First-principles data

## MnSe (R-3m), neutral Se<sub>i</sub>, supercell size: 28 atoms, chemical potential limit: Se-rich
DFT-PBEsol results
remark: doubtful
formation energy E<sub>f</sub>: 1.35 eV

## ordered Hf<sub>0.5</sub>Ti<sub>0.5</sub>Si<sub>2</sub> (C2/m)
PET-MAD-S 1.6 (machine-learned potential) results
atomic volume: 15.2 Å^3/atom

## Na<sub>3</sub>O<sub>3</sub>Sb (I-43m), neutral V<sub>Sb</sub>, 28-atom supercell
DFT-PBE results
total spin magnetic moment of the cell: 3 Bohr magnetons
maximum site-projected spin moment: 0.766 Bohr magnetons

## Al<sub>2</sub>CS (R3m), (11-20) face, 6.9 Å thick layer
rVV10 results
calculated energy gap: 1.16 eV

## CNNb<sub>2</sub> (Imm2), (1 0 0) face, 6.0 Å thick layer
DFT-r2SCAN results
surface formation energy: 2.84 J/m^2

## Al<sub>2</sub>NP (R3m)
PBE+D3(BJ) results
formation energy from the elements: -0.69 eV per atom

## orthorhombic TiNiSi (Pnma), (100) surface, 9.1 Å film
DFT (LDA) results
N(E) within ~0.2 eV of E<sub>F</sub>: 0.671 states/eV per atom

## Al<sub>2</sub>BiNi<sub>12</sub>Sb (Fmm2), Ga<sub>Al</sub>, site fraction 1/4
SevenNet-l3i5 (machine-learned potential) results
energy of substitution: 0.51 eV

## 2H-S<sub>2</sub>W, 2D sheet, 1 monolayer
DFT (LDA) results
EA: 3.89 eV
observed: S2W (R3m): electron affinity 3.62 eV (film, 1 layer, inverse photoemission with UPS)

## CdHgSSe (R3m), (11-20) face, 8.5 Å thick layer
DFT-r2SCAN results
calculated smallest valence-to-conduction band gap at the same k-point: 1.350 eV

## body-centered cubic Rb, Cs<sub>Rb</sub>, site fraction 1/32
DFT-r2SCAN results
a-axis lattice constant: 5.760 Å
⟨d⟩ from the doped site to its 8 NNs: 5.070 Å
relative change in volume per atom: 0.748 %

## SeSnTeZn (R3m), (11-20) face, 10.2 Å thick layer
DFT-PBEsol results
average nearest-neighbor distance: 2.549 Å
film thickness (nucleus to nucleus): 9.648 Å
minimum interatomic distance: 2.369 Å